Simulation summary

Compound & Space group & Case & Theory & Remark & Mean atomic volume [A^3/atom] & experiment \\
\hline
orthorhombic CdHgZn$_3$Se$_5$ & Imm2 & +1% biaxial strain in the (001) plane & PBEsol & - & 24.9 & - \\
orthorhombic Ir$_2$Rh$_4$Al$_3$Ga$_3$ & Pmmm & - & PET-OMat-S (machine-learned potential) & - & 13.8 & - \\
orthorhombic Sr$_2$ZrPbO$_6$ & Pmma & - & HSE06 & - & 14.2 & - \\
VAu2 & Immm & - & HSE06 & not the ground state; doubtful: it relaxed to a cell whose proportions differ from the given one's by over 8% & 17.2 & VAu2 (Cmcm): volume 15.93 Å³/atom (diffraction) \\
cubic iron monoaluminide (FeAl) & Pm$\bar{3}$m & - & MS0 & doubtful: the cells may be in different spin or electronic states, so their differences needn't come from the stated change & 11.5 & volume 12.32 Å³/atom (diffraction) \\
NbSe & P-6m2 & - & SCAN & - & 17.9 & - \\
GaAlP2 & P3m1 & -2% biaxial strain in the (0001) plane & PET-MAD-S 1.6 (machine-learned potential) & - & 19.8 & - \\
tetragonal tungsten(VI) oxide & P4/ncc & +3.6% uniaxial strain along [100] & SevenNet-l3i5 (machine-learned potential) & - & 14.6 & unstrained WO3 (P4/ncc): volume 13.74 Å³/atom (diffraction) \\
tetragonal CaTiIrAl & P4/nmm & - & PBEsol & - & 17.0 & - \\
rhombohedral SrBiSeS & R3m & - & PBEsol & - & 27.4 & - \\
rhombohedral W$_4$Cr$_9$ & R$\bar{3}$m & - & r²SCAN & - & 12.9 & - \\
NaLiNb2Te4 & P-3m1 & - & r²SCAN & - & 24.1 & - \\
tetragonal ZrLiGe & I4/mmm & - & OFR2 & - & 17.5 & - \\
TiNb2 & Cmcm & - & HSE06 & - & 17.5 & - \\
ZnNbVO6 & Cm & +1% uniaxial strain along [100] & PET-OMat-S (machine-learned potential) & - & 12.3 & - \\
In2ZrSe3 & P21/m & - & r2SCAN+rVV10 & - & 27.2 & - \\